A neutral hafnium-on-zirconium antisite in Hf2Zr2C3N in R-3m, No. 166 (relative to the pure elements, supercell of 32 atoms) was studied in DFT (PBEsol), where its formation energy equals -0.12 eV.
Within RPBE, a neutral tantalum self-interstitial in ordered NaTa0.5Nb0.5O3 in R3, No. 146 (40-atom simulation cell) is found to have a net spin moment of the cell of 1 μB and a largest spin moment on one atom of 0.673 μB.
Within DFT (PBE), a (001) film of ZrNi (about 8 Å thick, with Pt for the outermost Ni) is found to have a work function of 4.19 eV.
TlGaTe2 in I4/mcm, No. 140 was studied in vdW-DF-cx, where its volume equals 30.2 Å³/atom. Experiment gives it a volume of 30.48 Å³/atom (diffraction).